Task: estimate the EAM (force field) result for γ-CuTi.
Answer: E − E(P-6m2) -21.31 meV/atom

Task: estimate the MACE-MPA-0 (machine-learned potential) result for tetrataenite (FeNi) (P4/mmm starting geometry).
Answer: E − E(P-6m2) -66.54 meV/atom

Measurements on BN (F-43m) find a shear modulus of 410 GPa (zincblende, ceramic, resonance ultrasound spectroscopy with micromechanics correction), a Young's modulus of 900 GPa (cubic, polycrystal, 298 K, binderless sintered, grain size 2-12 um), a Poisson's ratio of 0.12 (single crystal, dense-aggregate value from single-crystal elastic constants) and a Vickers hardness of 45 GPa (cubic, 298 K).
Task: estimate the LDA result for c-boron nitride.
Answer: E − E(P-6m2) -63.47 meV/atom, G_H 405.2 GPa, Hill Young's modulus E_H 905.3 GPa, Poisson's ratio from the Hill-averaged bulk and shear moduli 0.117 and H_V (empirical estimate) 61.19 GPa

Q: What does r2SCAN give for 4H-SiC [P63mc] (started as P63mc (form 1)) (remark: doubtful: it includes the strain energy of another functional's geometry)?
A: The E − E(P-6m2) is -509.3 meV/atom.

Q: What does PBE+D3(BJ) give for 2H β-gallium selenide (P63/mmc starting geometry)?
A: The E − E(P-6m2) is 0.70 meV/atom.

Q: What does PW91 give for orthorhombic AlInN2 [Pna21, orthorhombic] (remark: doubtful: it includes the strain energy of another functional's geometry)?
A: The E − E(P-6m2) is -383.0 meV/atom.

Q: What does PET-OMat-S (machine-learned potential) give for trigonal beryllium silicon nitride (BeSiN2) [P3m1, trigonal]?
A: The E − E(P-6m2) is -950.7 meV/atom.

Task: estimate the GFN1-xTB (tight binding) result for tetragonal GaInN2 [I-42d, tetragonal].
Answer: E − E(P-6m2) -246.0 meV/atom

Task: estimate the SCAN result for B2 titanium aluminide [Pm-3m, cubic] (remark: doubtful: it includes the strain energy of another functional's geometry).
Answer: E − E(P-6m2) -14.10 meV/atom

Q: What does LDA give for RhCo [R-3m] (remark: doubtful: it includes the strain energy of another functional's geometry)?
A: The E − E(P-6m2) is 20.11 meV/atom.

Q: What does PBEsol give for orthorhombic AlScN2 [Pna21, orthorhombic]?
A: The E − E(P-6m2) is -79.78 meV/atom.

Task: estimate the rSCAN result for cubic PdCo [Pm-3m, cubic] (remark: doubtful: it includes the strain energy of another functional's geometry).
Answer: E − E(P-6m2) 17.17 meV/atom